MgSnIn4S8 (R3m, rhombohedral), Pb substituting for In (6-fold site), substitution level 1/8 by DFT-PBEsol => density of states within about 0.4 eV of the Fermi level 0.172 states/eV per atom
rock-salt CaO, Cd substituting for Ca, substitution level 1/16 by DFT-HSE06 => computed widest gap near the Fermi level 5.286 eV, computed gap between filled and empty levels 5.286 eV; vs measured: undoped CaO (NaCl type, Fm-3m): band gap = 7.0 eV (approximate value)
Au2Cu2Al3InTe8 (C2) by PET-OMat-S (machine-learned potential) => shear modulus (Hill average) 18.55 GPa, Young's modulus (Hill average) 49.17 GPa, highest zone-centre vibration of the computed cell 304.2 cm⁻¹, energy of mixing from AuCuIn2Te4 and AuCuAl2Te4 in the I-4 structure 5.445 meV/atom, Poisson's ratio (Hill average) 0.325, longitudinal speed of sound in a polycrystal 3.466 km/s
Ba3Al2Bi4 (C2/m, monoclinic) by MS0 => density of states within about 0.4 eV of the Fermi level 0.176 states/eV per atom
YSc7N8 (Pmmm), Al substituting for Sc (site 3 of 4), 1 in 14 by DFT-r2SCAN => substitution energy 2.70 eV
Ga2SeS (R3m), sheet, 1 layer by HSE06@PBE => computed band gap 3.12 eV
Li2CaAg2P2(11-20) surface (R-3m, rhombohedral), 10.6 Å thick layer by DFT-HSE06 => computed smallest direct gap 0.680 eV
PtAl3(110) surface (Pnma, orthorhombic), 7.6 Å thick layer by v2-sregTM => work function 4.26 eV
Cu4ZrSnS6 (Cm, monoclinic) by OFR2 (remark: doubtful: it includes the strain energy of another functional's geometry) => formation energy -0.64 eV/atom
La2AgBi (P4/mmm, tetragonal), Cu substituting for Ag, substitution level 1/8 by DFT-HSE06 => density of states within about 0.4 eV of the Fermi level 0.704 states/eV per atom
TlNi3O6 (C2/m, monoclinic) by DFT-r2SCAN => computed band gap 0.00 eV
Sr4Ca6PdIr3 (P1, triclinic) by PET-MAD-S 1.6 (machine-learned potential) => shear modulus (Hill average) 15.59 GPa, Young's modulus (Hill average) 40.15 GPa, highest zone-centre vibration of the computed cell 225.9 cm⁻¹, energy of mixing from Sr2Ca3Ir2 and Sr2Ca3Pd2 in the C2/m structure -8.265 meV/atom, Poisson's ratio (Hill average) 0.288, longitudinal speed of sound in a polycrystal 3.222 km/s
SrAu2ZnSn(100) surface (I-4m2, tetragonal), 4.4 Å thick layer by HISS (remark: doubtful: it includes the strain energy of another functional's geometry) => surface energy 0.85 J/m2
MgZn7S5Te3 (Cm, monoclinic), Al substituting for Zn (site 4 of 7), substitution level 1/14 by DFT (LDA) => substitution energy 0.72 eV
Sc9Al3O2 (P-3m1, trigonal), Zn substituting for Al (site 1 of 2), substitution level 1/6 by DFT-r2SCAN => density of states within about 0.4 eV of the Fermi level 0.830 states/eV per atom
Mn2ZnC (P6_3/mmc, hexagonal), neutral Mn-site vacancy, 32-atom simulation cell, with respect to the elemental phases by DFT-HSE06 (remark: doubtful: it includes the strain energy of another functional's geometry) => formation energy 2.17 eV
Hg2Zn3SeTe4 (Cm, monoclinic), I substituting for Te (site 3 of 4), substitution level 1/12 by DFT-HSE06 => computed widest gap near the Fermi level 0.399 eV, computed gap between filled and empty levels 0.000 eV
Cs2VCl4Br2(100) surface (I4/mmm, tetragonal), 11.0 Å thick layer by HSE12s => net magnetic moment 0.11 μB/atom
Ir (I4/mmm, tetragonal), substitutional Re dopant, substitution level 1/36 by DFT-HSE06 => density of states within about 0.4 eV of the Fermi level 0.691 states/eV per atom
HgZn3S3Se (R3m), (11-20) surface, 7.8 Å film by DFT-r2SCAN => electron affinity 4.08 eV
AgCu (P4mm, tetragonal), Li substituting for Ag (site 2 of 5), substitution level 1/20 by DFT-PBEsol => density of states within about 0.4 eV of the Fermi level 0.285 states/eV per atom
Cu3In(100) surface (I4/mmm, tetragonal), 5.7 Å thick layer by DFT-HSE06 (remark: doubtful: it includes the strain energy of another functional's geometry) => surface energy 1.16 J/m2
HfMnInS3 (Cmcm, orthorhombic), neutral Mn-site vacancy, 36 atoms/cell by r2SCAN+rVV10 (remark: not the ground state) => density of states within about 0.4 eV of the Fermi level 0.208 states/eV per atom, spin polarisation near the Fermi level -88.17 %, net spin moment of the cell 21 μB, largest spin moment on one atom 3.970 μB
ZrMo3S5Te3 (P3m1, trigonal), P substituting for S (site 4 of 5), substitution level 1/20 by rVV10 => substitution energy 1.84 eV
W5Mo (P4/mmm, tetragonal) by r2SCAN-L => density of states within about 0.2 eV of the Fermi level 0.482 states/eV per atom
Ca4H2F2BrCl3 (Fmm2, orthorhombic) by HSE06+D3(BJ) => bulk modulus 50 GPa
TiMo2Si2C5 (R3m), V substituting for Ti, 1 in 4 by DFT-PBEsol => substitution energy 0.30 eV
RbTlC2O6 (R-3), neutral Rb vacancy, 40-atom cell, from the pure elements by DFT-PBEsol => formation energy 4.84 eV
CaIrO3-type MgGeO3, Au substituting for Mg, substitution level 1/6 by GW (G₀W₀@r2SCAN) => computed widest gap near the Fermi level 2.595 eV, computed gap between filled and empty levels 2.595 eV; vs measured: undoped MgGeO3 (Pbca): optical gap = 5.68 eV (polycrystal, 295 K, diffuse reflectance)
Sc4Zr(110) surface (I4/m, tetragonal), 5.1 Å thick layer by DFT-PBEsol => density of states within about 0.2 eV of the Fermi level 2.152 states/eV per atom
PtPd9Sn2 (P4/mmm, tetragonal), Bi substituting for Sn, substitution level 1/4 by DFT-HSE06 (remark: doubtful: it includes the strain energy of another functional's geometry) => substitution energy 1.03 eV
Cd2ZnSeTe2(010) surface (Cm, monoclinic), 6.6 Å thick layer by DFT (LDA) (remark: doubtful: it includes the strain energy of another functional's geometry) => surface energy 0.47 J/m2